{"formula": "Ta₃NbC₂N₂", "sg": "#156", "case": "+2% uniaxial strain parallel to [0001]", "xc": "PBE", "mean lateral strain ε_lat [%]": -0.867}
{"formula": "antiperovskite Sm₃InN", "case": "+0.75% uniaxial strain parallel to [001]", "xc": "PET-OMat-S (machine-learned potential)", "V/N [Å3/atom]": 24.4, "observed": "unstrained Sm3InN (Pm-3m): volume 23.64 Å³/atom (diffraction)"}
{"formula": "intermetallic MnFePtPd", "sg": "#47", "xc": "MACE-MPA-0 (machine-learned potential)", "remark": "not the ground state", "formation energy [eV per atom]": -0.21}
{"formula": "BaSrZrTiO₆", "sg": "#25", "case": "+0.75% uniaxial strain parallel to [001]", "xc": "MACE-MPA-0 (machine-learned potential)", "V/N [Å3/atom]": 14.2}
{"formula": "Cd2HgS2Se", "sg": "P3m1", "xc": "HSE06@PBE", "computed bandgap [eV]": 0.94}
{"formula": "magnesium tungsten oxide (MgWO₄)", "sg": "#141", "xc": "HSE06", "computed direct gap Eg,dir [eV]": 5.764, "observed": "MgWO4 (P2/c): optical gap 4.17 eV (at an unstated temperature, by ultraviolet–visible spectroscopy, on a sample made by solid-state reaction)"}
{"formula": "Hf₂CSi", "sg": "#59", "xc": "PBE", "V/N [Å3/atom]": 15.8}
{"formula": "α-LiAlO₂", "sg": "#166", "case": "(0001) plane strained biaxially by -1%", "xc": "HSE06@PBE", "computed bandgap [eV]": 8.31}
{"formula": "YScAl2O6", "sg": "P-3m1", "xc": "PBE", "V/N [Å3/atom]": 11.3}
{"formula": "cadmium zinc sulfide (CdZnS₂)", "sg": "#156", "case": "P3m1 configuration, 12% heteroatomic pairs", "xc": "PBE", "remark": "doubtful: it includes the strain energy of another functional's geometry", "formation energy [eV per atom]": -0.70}
{"formula": "hafnium tantalum titanium silicide (HfTaTi₂Si₄)", "sg": "#25", "xc": "MACE-MPA-0 (machine-learned potential)", "formation energy [eV per atom]": -0.43}
{"formula": "titanium cobalt silicide (TiCoSi)", "sg": "#189", "xc": "PBEsol", "D(E) averaged from about 0.2 eV below to about 0.2 eV above EF [states/eV per atom]": 0.748}
{"formula": "AgInAsCl", "sg": "#156", "xc": "PBEsol", "lowest ω_opt(Γ) (< 0 if imaginary) [cm^-1]": 23.93}
{"formula": "gallium aluminum arsenide (Ga₅AlAs₆)", "sg": "#8", "case": "(001) plane strained biaxially by -1%", "xc": "GFN1-xTB (tight binding)", "ΔE vs. the undeformed cell [meV per atom]": 1.508, "average in-plane normal stress (+ tensile, − compressive) [GPa]": -1.045}
{"formula": "Zr₃Si₃P₈", "sg": "#174", "case": "pressure: 20 GPa", "xc": "PBE", "D(E) averaged from about 0.4 eV below to about 0.4 eV above EF [states/eV per atom]": 0.359}
{"formula": "C", "sg": "Fd-3m", "xc": "PBEsol", "remark": "without LO-TO splitting", "highest phonon wavenumber at q = 0 (without LO–TO splitting) [cm^-1]": 1309, "observed": "highest zone-centre phonon 1332.3 cm⁻¹ (diamond, triply degenerate, only first-order mode, Raman)"}